DFT results

r2SCAN gives Sr2Au3Ge in Pmm2 a theoretical VBM–CBM gap of 0.00 eV.

HSE06 predicts that hexagonal Cs2RbAs in P63/mmc, no. 194 has a theoretical VBM–CBM gap of 0.49 eV.

HSE06 predicts that PmSmY2N4 in P2/m (remark: 4f levels left out) has a theoretical VBM–CBM gap of 0.81 eV.

r2SCAN gives tetragonal Ta2Rh2Au in P4/mbm, no. 127 a theoretical VBM–CBM gap of 0.00 eV.

HSE06 predicts that orthorhombic Tl2BaPaCl8 in Pmmm, no. 47 has a theoretical VBM–CBM gap of 3.11 eV.

r2SCAN predicts that monoclinic Cu4SnS4 in P21/c, no. 14 has a theoretical VBM–CBM gap of 0.08 eV. Experimentally, Cu4SnS4 (Pnma) has a band gap of 0.92 eV.

HSE06 predicts that monoclinic Sr2EuMoO6 in P21/c, no. 14 has a theoretical VBM–CBM gap of 0.43 eV.

HSE06 gives rhombohedral Tl2Ba(CO3)2 in R-3m, no. 166 a theoretical VBM–CBM gap of 4.57 eV.

HSE06 predicts that YZnAsO in R-3m has a theoretical VBM–CBM gap of 1.48 eV. In the lab, YZnAsO (P4/nmm) shows a band gap of 1.9 eV (optical).

HSE06 gives K2Ga2O(PO4)2 in P-1 a theoretical VBM–CBM gap of 5.90 eV.

HSE06 predicts that monoclinic Rb2Cd2Te2Se in C2/m, no. 12 has a theoretical VBM–CBM gap of 2.22 eV.

HSE06 predicts that alpha-platinum(IV) oxide in P-3m1, no. 164 has a theoretical VBM–CBM gap of 2.97 eV. In the lab, PtO2 (P-3m1) shows a band gap of 1.3 eV (film, optical).